Simulation summary

[OFR2] MnFePt4Ni4 (P2/m) (remark: not the ground state): magnetic moment per atom = 1.00 Bohr magnetons per atom
[DFT-PBEsol] Zr2MnVPt4 (Cmmm) (remark: doubtful): magnetic moment per atom = 0.27 Bohr magnetons per atom
[WC] NbNi2Ga (Fm-3m), in the unit cell of VNi2Ga: magnetic moment per atom = 0.00 Bohr magnetons per atom
[OFR2] CoPt3 (R-3m): magnetic moment per atom = 0.69 Bohr magnetons per atom [experimental value: Co0.25Pt0.75 (Pm-3m): saturation moment per atom 0.61 μB]
[LDA+SOC] Co2Pt2Al (C2/m): magnetic moment per atom = 0.57 Bohr magnetons per atom
[DFT-PBEsol] ZrTi2Co6Ge3 (Immm): magnetic moment per atom = 0.49 Bohr magnetons per atom
[DFT-r2SCAN] TiCu3 (I4/mmm), on the lattice of TiAl3: magnetic moment per atom = 0.22 Bohr magnetons per atom
[BEEF-vdW] AgMnSe2 (I-42d) (remark: not the ground state): magnetic moment per atom = 0.00 Bohr magnetons per atom
[DFT (LDA)] CaTi2Cu3 (P4/mmm): magnetic moment per atom = 0.13 Bohr magnetons per atom
[DFT (LDA)] CdMnTe2 (Pmm2) (remark: not the ground state): magnetic moment per atom = 1.25 Bohr magnetons per atom
[BEEF-vdW] TiPt3S6Te2 (P3m1): magnetic moment per atom = 0.02 Bohr magnetons per atom
[r²SCAN+rVV10] CrFeCoPb (F-43m): magnetic moment per atom = 1.31 Bohr magnetons per atom
[HSE12s] Cs2RuBr2Cl4 (I4/mmm): magnetic moment per atom = 0.22 Bohr magnetons per atom
[DFT (LDA)] Co8N (Fm-3m): magnetic moment per atom = 1.18 Bohr magnetons per atom
[DFT-PBEsol] Li2TiCrS4 (P2/m) (remark: doubtful: a reported test of magnetic order or of stability may not show what is said of it): magnetic moment per atom = 0.26 Bohr magnetons per atom
[DFT (LDA)] HfRu2Cd (P4/mmm): magnetic moment per atom = 0.00 Bohr magnetons per atom
[SOGGA] EuCa2Zn2 (Cmmm): magnetic moment per atom = 1.51 Bohr magnetons per atom
[DFT (LDA)] Ti2CoIn (F-43m): magnetic moment per atom = 0.50 Bohr magnetons per atom
[rSCAN] cubic perovskite BaFeO3, P = 3 GPa: magnetic moment per atom = 0.80 Bohr magnetons per atom [experimental value: BaFeO3 (cubic perovskite, Pm-3m) at ambient pressure: saturation moment per atom 0.7 μB (powder, in a saturating field, magnetisation)]
[TM] Ag2CdVTe4 (I-42m): magnetic moment per atom = 0.13 Bohr magnetons per atom
[DFT-HSE06] ScCo4Zn (F-43m), under uniaxial strain of +4.5% in the [111] direction, other dimensions fixed: magnetic moment per atom = 1.09 Bohr magnetons per atom
[DFT-PBEsol] Ni7Al (I4/mmm), (100) biaxial strain, ε = +1.5%: magnetic moment per atom = 0.32 Bohr magnetons per atom
[HISS] NiPt5Fe2 (I4/mmm), (001) biaxial strain, ε = -3.6%: magnetic moment per atom = 1.25 Bohr magnetons per atom
[DFT (LDA)] TaVMn4Ga2 (I4/mmm) (remark: doubtful): magnetic moment per atom = 0.54 Bohr magnetons per atom
[HSE12s] Zr2Hf2CoIrSi4 (C222): magnetic moment per atom = 0.19 Bohr magnetons per atom
[DFT-HSE06] VTiTaO6 (P42nm): magnetic moment per atom = 0.22 Bohr magnetons per atom
[r²SCAN+D3(BJ)] CuSeO3 (copper selenite) (P-1), P = 8 GPa (remark: not the ground state): magnetic moment per atom = 0.20 Bohr magnetons per atom [experimental value: CuSeO3 (Pnma) at ambient pressure: saturation moment per atom 0.16 μB (powder, SQUID magnetometry in 1 T)]
[DFT (LDA)] Na2AuCoO4 (Pm): magnetic moment per atom = 0.00 Bohr magnetons per atom
[r²SCAN+rVV10] Cr3WSb8 (P422), (110) biaxial strain, ε = -3.6%: magnetic moment per atom = 0.76 Bohr magnetons per atom
[DFT (LDA)] Co2MnFe (P4/mmm): magnetic moment per atom = 2.20 Bohr magnetons per atom
[optB88-vdW] CuBi2MnO6 (C2/m) (remark: not the ground state): magnetic moment per atom = 0.32 Bohr magnetons per atom
[PBEsol+SOC] CaCo3SnGe (P-6m2), in the unit cell of CaRh3SnGe (remark: doubtful): magnetic moment per atom = 0.07 Bohr magnetons per atom